DFT results

formula  space group  case  functional  result  expt.
aluminium niobate (AlNbO4)  Cmcm, orthorhombic  -  r²SCAN+rVV10  volumetric mass density 4.26 g/cc; E_compound − E_competing phases 148 meV atom⁻¹; atomization energy per atom 6.64 eV per atom  -
NaLaSe2  I4_1/amd, tetragonal  -  r2SCAN  calculated min. direct gap 2.46 eV  -
CuMnSeI  P3m1, trigonal  -  r²SCAN+rVV10  volumetric mass density 5.29 g/cc; E_compound − E_competing phases 69 meV atom⁻¹; atomization energy per atom 3.46 eV per atom  -
TaMo4Sb4  I4/m  -  r2SCAN  ΔEf -0.1 eV per atom  -
cubic double perovskite Cs2BiCuBr6  -  -  r2SCAN  V/N 34 A^3/atom  -
strontium metasilicate (SrSiO3)  Cm, monoclinic  -  PBE  ΔEf -3.0 eV per atom  SrSiO3 (C2/c): formation enthalpy = -1633 kJ/mol, or -3.386 eV/atom (298 K, Kubaschewski's thermochemical tables)
sodium carbide (Na2C2)  P6_3/mmc, hexagonal  -  r2SCAN  V/N 16 A^3/atom  Na2C2 (I41/acd): volume = 17.13 Å³/atom (diffraction)
BaSiN2  C2/c, monoclinic  -  HSE06  calculated min. direct gap 3.70 eV  BaSiN2 (Cmce): optical gap = 4.1 eV (roughly, at an unstated temperature)
LiNb3Br4  P-1  -  r2SCAN  G 12.5 GPa; Young's modulus 33 GPa  -
tricalcium tungstate (Ca3WO6)  R-3c, rhombohedral  -  r²SCAN+U  V/N 14 A^3/atom  Ca3WO6 (P21/c): volume = 12.91 Å³/atom (diffraction)
ZnGa2GeN4  Pmn2_1, orthorhombic  -  PBE  total magnetic moment per atom 0.0 μ_B/atom  -
K3CoF6  P21/c  no spin  r²SCAN+U  ΔEf -2.7 eV per atom  -